Benchmark for La5Ge2C2 (Pbam)

Volume. Calculations give 25.32 Å³/atom with r²SCAN+rVV10 and 25.71 Å³/atom with DFT-r2SCAN. In the lab it is 27.27 Å³/atom (diffraction).